Calculated properties

We ran WC on Mg2AuIn (space group Pmm2) (-2% biaxial strain in the (010) plane) and found that its density of states N(E) averaged over approximately EF ± 0.2 eV is 0.305 states/eV per atom and its mean carrier speed at the Fermi energy is 10.16 10⁵ m/s. We ran PET-OMat-S (machine-learned potential) on CuFeSeTe (space group R3m, No. 160) and found that its cell volume per atom is 18.8 A^3/atom. We ran PET-OMAD-S (machine-learned potential) on YScInN3 (space group P-3m1, No. 164) (P-3m1-type order, 33% pairs of dissimilar atoms) and found that its enthalpy of formation is -1.24 eV atom⁻¹. When CuAl2O2S2 (space group Imma, No. 74) is calculated with SevenNet-l3i5 (machine-learned potential), the enthalpy of formation is -1.44 eV atom⁻¹. When SrPbZrRuO6 (space group I-4, No. 82) is calculated with vdW-DF-C09, the total DOS at the Fermi energy is 0.286 states/eV per atom, the spin polarisation in the vicinity of the Fermi level is -99.35 % and the max. atomic spin moment ms is 1.306 μB. We ran DFT-PBEsol on rhombohedral barium titanate (remark: doubtful) and found that its directionally averaged hole effective mass (harmonic mean) is 1.146 m_e. When InAlP2 (space group P-4m2) (-1% uniaxial strain along [001]) is calculated with MACE-MPA-0 (machine-learned potential), the cell volume per atom is 23.4 A^3/atom. When LuYSc2O6 (space group R32, No. 155) is calculated with BLYP (remark: doubtful: it includes the strain energy of another functional's geometry), the enthalpy of formation is -3.65 eV atom⁻¹. Experimentally, Cu2MgSnS4 (I-4) has a band gap of 1.55 eV (film, optical absorption). When copper magnesium tin sulfide (Cu2MgSnS4) (space group I-4, No. 82) is calculated with GLLB-SC, the calculated energy gap is 1.38 eV. We ran MACE-MPA-0 (machine-learned potential) on In4TeSeS2 (space group Pm, No. 6) (remark: doubtful: it relaxed to a cell whose proportions differ from the given one's by over 8%) and found that its cell volume per atom is 28.8 A^3/atom. We ran MS2 on NiW (space group R-3m, No. 166) (same cell size and shape as NiFe) and found that its net spin moment is 0.00 Bohr magnetons per atom. We ran DFT-PBE on TiTaCAl (space group R3m, No. 160) (+3% uniaxial deformation along [11-20]) and found that its cell volume per atom is 14.5 A^3/atom. We ran DFT-r2SCAN on Nb3AsP2 (space group Cm, No. 8) (remark: doubtful: the average over energy may be far from the value at the Fermi level itself, and can even change the other way) and found that its density of states N(E) averaged over approximately EF ± 0.4 eV is 0.253 states/eV per atom. When rubidium tetrabromopalladate (Rb2PdBr4) (space group P4/mmm, No. 123) is calculated with PET-OMat-S (machine-learned potential) (remark: without LO-TO splitting), the highest phonon wavenumber at q = 0 (without LO–TO splitting) is 237 cm^-1. We ran B3LYP on ordered Ta0.5Nb0.5P (space group Cm, No. 8) and found that its calculated energy gap is 0.00 eV. When ordered Si0.75Ge0.25O2 (space group Pmmm, No. 47) (+1% uniaxial deformation along [100]) is calculated with PBE0@PBE, the calculated energy gap is 6.76 eV.